Computed values

[SevenNet-l3i5 (machine-learned potential)] ZrWC (zirconium tungsten carbide) in P3m1: C44 = 77.88 GPa
[DFT-LDA] Ti3CN2 in Immm: DOS within ~0.4 eV of E_F = 0.346 states/eV per atom
[DFT (PBEsol)] FeSe (iron selenide) in P4/nmm, nanosheet, 2 layers (remark: doubtful): workfunction = 4.40 eV; vs experiment: FeSe (P4/nmm): work function = 5.05 eV (on the (001) face, by laser photoemission, on a cleaved crystal)
[DFT-LDA] YCI, point defect N_C in a sheet, 12.5% N: DOS within ~0.4 eV of E_F = 0.232 states/eV per atom